Computed values

[hybrid DFT (HSE06)] ZrAl2Si (I4/mmm, no. 139) (remark: without LO-TO splitting): ω_max(Γ) = 337 1/cm
[SevenNet-0 (machine-learned potential)] ZrCuSn (P-6m2): GH = 25.25 GPa, polycrystalline Young's modulus (Hill) = 70.52 GPa, C11 = 155.7 GPa, C12 = 117.0 GPa, C13 = 96.89 GPa, C33 = 116.8 GPa
[evGW0@PBEsol] CaMg3Se4 (Cm, no. 8), at 3 GPa: calculated energy gap = 3.28 eV
[hybrid DFT (HSE06)] antifluorite Na2S: calculated Eg (direct) = 3.474 eV
[DFT (r2SCAN)] ordered PbS0.6Te0.4 (C2/m, no. 12): calculated Eg (direct) = 0.900 eV
[DFT (r2SCAN)] NbMoRhAl5 (Pmm2, no. 25): resistivity ρ at 300 K = 98.0 μΩ cm
[SOGGA] Sr2LaRu3O9 (P-3m1): V/N = 12.0 Å³/atom
[DFT (PBEsol)] BaSr3Co2Pd2N2 (Fmmm), +0.5% biaxial strain in the (010) plane: average DOS within approximately ±0.2 eV of the Fermi level = 0.435 states/eV per atom, strain energy Es = 0.671 meV/atom, average in-plane stress (tensile positive) = 1.038 GPa
[DFT (PBEsol)] ScTi2InC (P4/mmm) (remark: without LO-TO splitting): ω_max(Γ) = 632 1/cm
[Stillinger-Weber (force field)] CdHgZn2Se4 (P-42m, no. 111): GH = 25.67 GPa, polycrystalline Young's modulus (Hill) = 67.23 GPa, C11 = 88.67 GPa, C12 = 49.58 GPa, C13 = 42.61 GPa, C33 = 83.23 GPa
[SOGGA11] FeSi-type RuSi (P213), -1% uniaxial strain along [110] (remark: without LO-TO splitting): ω_max(Γ) = 440 1/cm
[rigid-ion Morse (force field)] Ni2SiO4 spinel: V/N = 9.5 Å³/atom; vs experimental value: volume 9.30 Å³/atom (293 K, diffraction)